Within HSE06@PBE, PbAlS2F (P4/mmm) (+4.5% shear strain between [001] and [100]) is found to have a computed band gap of 1.00 eV.
CdHgBr4 (#115) was studied in HSEsol, where its computed band gap equals 2.72 eV.
Co2OS (#166) (spins alternating (11-20) planes) was studied in DFT-PBEsol, where its computed band gap equals 0.00 eV.
Bi4Te3SSe2 (#6) (-2% uniaxial strain along [001]) was studied in HSE06@PBE, where its computed band gap equals 0.82 eV.
Within DFT-PBEsol, MgHgAsBr (#156) is found to have a computed band gap of 0.00 eV.
Within DFT (LDA), MoZr2VN4 (P4mm) is found to have a computed band gap of 0.00 eV.
Rb2S3 (Cmc21) (on the lattice of K2S3) was studied in HSEsol, where its computed band gap equals 2.37 eV.
HgZnS2 (#156) was studied in HSE03, where its computed band gap equals 1.18 eV.
Within GW (G₀W₀@PBE), MgZnO2 (#115) is found to have a computed band gap of 3.92 eV. When MgZnO2 (alloy, P63mc) is measured, the band gap is 4.5 eV (film).
Within GW (G₀W₀@LDA), cubic BaZrO3 (Pm-3m) (-1.6% biaxial strain in the (110) plane) is found to have a computed band gap of 4.69 eV. In experiments on unstrained BaZrO3 (cubic perovskite, Pm-3m), the band gap is 5.3 eV.
Within WC, GeSiO4 (#65) is found to have a computed band gap of 3.03 eV.
ZrRuN2 (#166) (+3.6% shear strain between [0001] and [1-100]) was studied in HSE06@PBE, where its computed band gap equals 1.61 eV.
Within DFT-PBEsol, Ni3Sn2Sb2 (#8) (-2.4% biaxial strain in the (001) plane) is found to have a computed band gap of 0.00 eV.
A sheet of GaSe (-3% uniaxial strain in its plane, at right angles to a shortest lattice vector) was studied in HSE06@PBE, where its computed band gap equals 2.74 eV.
BaF2 (#225) (on the lattice of SrF2) was studied in GW (G₀W₀@PBE), where its computed band gap equals 10.15 eV. Measurements on unstrained BaF2 (cubic fluorite, Fm-3m) find a band gap of 11.0 eV.
HfTiSe4 (#141) was studied in DFT-PBEsol, where its computed band gap equals 0.76 eV.
RbLiSO4 (P63) was studied in DFT (r2SCAN), where its computed band gap equals 5.93 eV.
HfZr3O8 (#166) was studied in DFT-PBEsol, where its computed band gap equals 3.37 eV.
Within rev-vdW-DF2, CuSnZnO3 (#99) is found to have a computed band gap of 0.00 eV.
Within PBE+D3(BJ), Mo4S4SeTe3 (#8) (+0.8% biaxial strain in the (100) plane) is found to have a computed band gap of 0.24 eV.
B5AlN6 (#146) was studied in hybrid DFT (HSE06), where its computed band gap equals 6.57 eV.
LaYO3 (#156) was studied in DFT-PBEsol, where its computed band gap equals 4.00 eV.
A two-dimensional crystal of CoI2 (on the lattice of FeI2) was studied in hybrid DFT (HSE06) (remark: doubtful: the run may have ended in a false, metastable or unconverged electronic or spin state), where its computed band gap equals 0.00 eV.
In3PAs2 (#25) (+1% biaxial strain in the (001) plane) was studied in DFT (r2SCAN), where its computed band gap equals 0.27 eV. Measurements on unstrained In3PAs2 (alloy, F-43m) find a band gap of 0.7 eV (0 K, transmission edge and photoluminescence).
alpha-cristobalite-like CO2 (#92) (at 4 GPa) was studied in GLLB-SC, where its computed band gap equals 10.52 eV.
ScAlO3 (R3c) (-3.6% uniaxial strain along [0001]) was studied in GW (G₀W₀@PBE), where its computed band gap equals 7.10 eV.
PbCaSb4O12 (#162) (+2% uniaxial strain along [1-100]) was studied in HSE06@PBE, where its computed band gap equals 3.63 eV.
SnSiO4 (#65) (-3% biaxial strain in the (001) plane, other dimensions held) was studied in DFT-PBEsol, where its computed band gap equals 2.88 eV.
Within DFT-PBE, HfWCN (#123) (on the lattice of HfNbCN) is found to have a computed band gap of 0.00 eV.
Within GLLB-SC, Ca2Cd2SbAsI2 (#42) (+2.4% shear strain between [001] and [100]) is found to have a computed band gap of 2.28 eV.
Within HSE06@PBE, HfZrO4 (P4/mmm) is found to have a computed band gap of 5.30 eV.
Ga3Al2P5 (#160) (on the lattice of Ga3Al2As5) was studied in hybrid DFT (HSE06), where its computed band gap equals 2.13 eV.